Computed values

Calculations on Al₂PAs (space group P4̄m2, no. 115) with RPBE yield a theoretical band gap of 1.4 eV.
With PBE, we obtain for AuAg (space group P4/mmm, no. 123) a volume of 18 Å³ per atom.
Calculations on ScCuS₂ (space group P3m1, no. 156) (uniaxially strained by -0.8% along [0001]) with PET-OMat-S+D3(BJ) (machine-learned potential) yield a mean lattice thermal conductivity at 300 K of 5.221 W/(m K), a lattice thermal conductivity across the c axis at 300 K of 5.863 W/(m K), a lattice thermal conductivity along the c axis at 300 K of 3.936 W/(m K) and a mean lattice thermal conductivity at 300 K with a single isotope of each element of 5.249 W/(m K).
With PET-OMAD-S (machine-learned potential), we obtain for zinc blende BP a shear modulus (Hill average) of 134.1 GPa, a Young's modulus (Hill average) of 314.1 GPa, an elastic constant C11 of 300.7 GPa, an elastic constant C12 of 88.82 GPa, an elastic constant C44 of 156.9 GPa and a Poisson's ratio (Hill average) of 0.172. Experiment gives it a shear modulus of 136 GPa, a Young's modulus of 324 GPa, a C11 of 315 GPa (zincblende), a C12 of 100 GPa (293 K), a C44 of 160 GPa (zincblende, 298 K, Brillouin scattering) and a Poisson's ratio of 0.19.
With MACE-MPA-0 (machine-learned potential), we obtain for Ga2InAs2Sb (space group I-4m2) (remark: without LO-TO splitting) a top optical phonon of 224 cm⁻¹.
Calculations on NaGe₃ (space group Pm3̄m, no. 221) with PBE+D3(BJ) yield a longitudinal speed of sound in a polycrystal of 3.907 km/s, a transverse speed of sound in a polycrystal of 1.899 km/s and an elastic Debye temperature of 238.7 K.
With PBEsol, we obtain for A15 V3Sb (space group Pm-3n) (remark: doubtful) a density of states within about 0.2 eV of the Fermi level of 0.564 states/eV per atom.
Calculations on ScGaAl₂N₄ (space group P4̄2m, no. 111) with MACE-MPA-0 (machine-learned potential) yield an elastic constant C44 of 119.0 GPa, a Poisson's ratio (Hill average) of 0.291, a longitudinal speed of sound in a polycrystal of 8.530 km/s, a transverse speed of sound in a polycrystal of 4.630 km/s and an elastic Debye temperature of 674.8 K.
With PBEsol, we obtain for zinc-blende CdSe (space group F-43m) (+0.8% biaxial strain in the (111) plane) a lattice constant a of 6.108 Å, a density of 5.579 g/cm³, a mean distance to the nearest neighbour of 2.641 Å, a shortest distance from Cd to its first shell of neighbours of 2.641 Å, a longest distance from Cd to its first shell of neighbours of 2.646 Å and a strain normal to the (111) plane of -0.721 %. When unstrained CdSe (zincblende, F-43m) is measured, a = 6.04 Å and the density is 5.74 g/cm³ (300 K).
Calculations on NbMo (space group Pm3̄m, no. 221) with LDA yield an energy of formation of -0.1 eV per atom.
With PET-OMAD-S (machine-learned potential), we obtain for GaAlSb₂ (space group R3̄m, no. 166) (remark: without LO-TO splitting) a top optical phonon of 208 cm⁻¹.
With HSE06@PBE, we obtain for wurtzite AlN (space group P63mc) (-1.5% biaxial strain in the (0001) plane) a theoretical band gap of 5.9 eV. Measurements on unstrained AlN (hexagonal, P63mc) find a band gap of 6.0 eV.
Calculations on HfMoN (space group P3m1, no. 156) (keeping the HfMoC lattice) with PBEsol yield a resistivity at 300 K of 22 μΩ cm.
Calculations on TiHfCN (space group P4/mmm, no. 123) with r2SCAN yield a lowest optical phonon at the zone centre (negative if imaginary) of 223.4 cm⁻¹, a resistivity from phonons at 300 K (in the basal plane) of 15.72 μΩ cm, a resistivity from phonons at 300 K (along c) of 16.51 μΩ cm, an electron-phonon coupling constant λ of 0.513 and an electrons' mean free path at 300 K of 6.873 nm.
With PBEsol, we obtain for YGa2 (space group P6/mmm) a bulk modulus of 81 GPa.
With PET-OMat-S (machine-learned potential), we obtain for AlBP2 (space group P3m1) (-0.5% biaxial strain in the (11-20) plane) an energy relative to the unstrained cell of 0.698 meV/atom and a mean in-plane stress, positive in tension of -1.367 GPa.
With PBEsol, we obtain for Au2AgSn (space group P-6m2) an energy of formation of 0.0 eV per atom.
With MEAM (force field), we obtain for α-Zr (uniaxially strained by +2.4% along [112̄0]) a volume of 23 Å³ per atom. As measured, unstrained Zr (P63/mmc) has a volume of 23.28 Å³/atom (diffraction).
Calculations on L12 ZrIr₃ with PBEsol (remark: without LO-TO splitting) yield a top optical phonon of 212 cm⁻¹.
Calculations on B₃PN₂ (space group Imm2, no. 44) with PBEsol yield a mean distance from N to its 4 nearest neighbours of 1.631 Å.
With PBE, we obtain for Sn2TeSe (space group P4/mmm) (remark: doubtful: the cell and its end members may not have kept one structure) an energy of mixing from SnTe and SnSe in the Fm-3m structure of 28.75 meV/atom.
Calculations on KLaTe2 (space group R-3m) with LDA yield a volume of 36 Å³ per atom. Experimentally, KLaTe2 (R-3m) has a volume of 38.36 Å³/atom (diffraction).
With PET-OMAD-S (machine-learned potential), we obtain for W₄Ti (space group R3̄m, no. 166) a lowest optical phonon at the zone centre (negative if imaginary) of 151.2 cm⁻¹.
Calculations on AgCuAl₂ (space group P3m1, no. 156) with PET-MAD-S 1.6 (machine-learned potential) yield an elastic constant C44 of 39.02 GPa, a Poisson's ratio (Hill average) of 0.326, a longitudinal speed of sound in a polycrystal of 4.916 km/s, a transverse speed of sound in a polycrystal of 2.498 km/s and an elastic Debye temperature of 337.1 K.